| compound | symmetry | system | functional | remark | result | experiment |
|---|---|---|---|---|---|---|
| trigonal CoCuSn2 | P-3m1 | neutral Cu_Co center, periodic cell with 36 atoms | DFT-PBEsol | - | density of states within about 0.4 eV of the Fermi level 0.585 states/eV per atom | - |
| hcp cobalt | - | Zn_Co center, with 4.17% zinc | DFT-r2SCAN | - | density of states within about 0.4 eV of the Fermi level 0.774 states/eV per atom; spin polarisation near the Fermi level -68.14 %; net spin moment of the cell 39.86 μB; largest spin moment on one atom 1.880 μB | - |
| trigonal Cd3Se2Te | P3m1 | (11-20) slab, 4.4 Å thick layer | DFT-PBEsol | - | mean distance to the nearest neighbour 2.600 Å; distance between the film's outermost nuclei 3.036 Å; shortest distance between two atoms 2.564 Å | - |
| tetragonal Si3Sn | P-4m2 | As_Si center (next to 4 Si), doped at 1 in 24, biaxially strained by +1.6% in the (001) plane | DFT-PBE | doubtful | net spin moment of the cell 0.261 μB; largest spin moment on one atom 0.014 μB | - |
| AgCd | - | (11-20) film, about 8 Å thick | DFT-PBEsol | - | lattice constant a 4.673 Å; lattice constant b 5.202 Å; mean distance to the nearest neighbour 2.831 Å; height between the outermost atoms 6.119 Å | - |
| tetragonal KNaMg2As2 | P4mm | neutral V_Mg center, 24-atom host supercell, chemical potentials taken from the elemental phases | DFT-PBE | doubtful: it includes the strain energy of another functional's geometry | defect formation energy 2.85 eV | - |
| trigonal GaAl2As2Sb | P3m1 | neutral V_As center (next to 1 Al and 3 Ga), 24-atom host supercell, chemical potentials taken from the elemental phases | PBE+D4 | doubtful: it includes the strain energy of another functional's geometry | defect formation energy 2.77 eV | - |
| cubic diamond (carbon) | - | (110) slab, film thickness: 20.1 Å, termination: H | DFT-PBEsol | - | distance between the film's outermost nuclei other than H 18.82 Å; shortest distance between two atoms other than H 1.519 Å | - |
| trigonal GaCCl | P-3m1 | - | rev-vdW-DF2 | - | density of states within about 0.4 eV of the Fermi level 0.128 states/eV per atom | - |
| tantalum nitride | - | (11-20) film, roughly 7 Å in thickness, outermost Ta sites occupied by V | RPBE | - | density of states within about 0.2 eV of the Fermi level 0.295 states/eV per atom; spin polarisation near the Fermi level 22.02 %; largest spin moment on one atom 1.285 μB | - |
| trigonal ScAlN2 | P3m1 | neutral Cu_i center, 36-atom host supercell, chemical potentials taken from the elemental phases | DFT-PBEsol | - | defect formation energy 3.93 eV | - |
| Sn2S3Te | Pm | - | PBE+D3(BJ) | - | volume 24.7 Å³ per atom | - |
| BeAlGaO4 | P21/m | - | DFT-r2SCAN | - | mean electron mass 0.43 electron masses | - |
| monoclinic SnSiGeN4 | P21/m | - | DFT-PBEsol | - | mean distance from Si to its 4 nearest neighbours 1.762 Å; mean distance from Sn to its 4 nearest neighbours 2.016 Å | - |
| hexagonal ZrWN2 | P-6m2 | neutral V_Zr center, 32-atom host supercell, chemical potentials taken from the elemental phases | BLYP | doubtful: it includes the strain energy of another functional's geometry | defect formation energy 0.97 eV | - |
| TiRu2NbO8 | Cmm2 | neutral Ru vacancy (site 2 of 2), 24-atom cell, from the pure elements | PET-OMat-S (machine-learned potential) | - | defect formation energy 2.39 eV | - |
| Li3ZnSn | R3m | (11-20) surface, 6.8 Å film | DFT-PBEsol | - | work function 3.66 eV | - |
| hexagonal MoRu | P-6m2 | (11-20) slab, 6.8 Å thick layer | DFT-PBEsol | - | work function 4.24 eV | - |
| α-Sn | Fd-3m | - | SevenNet-0 (machine-learned potential) | - | volume 36.6 Å³ per atom | volume 34.19 Å³/atom (diffraction) |
| InAlPAs | R3m | (11-20) surface, 6.2 Å film | revPBE | doubtful: it includes the strain energy of another functional's geometry | surface energy 0.52 J/m² | - |
| Ti3NbCN3 | R3m | neutral N-on-C antisite, 32-atom cell | DFT-PBE | - | density of states within about 0.4 eV of the Fermi level 0.397 states/eV per atom | - |
| hexagonal Rb3Bi | P63/mmc | - | revPBE+D3(BJ) | doubtful: it includes the strain energy of another functional's geometry | energy of formation -0.32 eV per atom | - |
| trigonal In2AlP2As | P3m1 | (11-20) slab, 4.2 Å thick layer | DFT (LDA) | - | calculated smallest direct gap 1.973 eV | - |
| Cd2SSe | P4/mmm | - | DFT (LDA) | - | lattice constant a 3.867 Å; lattice constant c 5.477 Å; density 6.808 g/cm³; mean distance to the nearest neighbour 2.735 Å; shortest distance between two atoms 2.735 Å | - |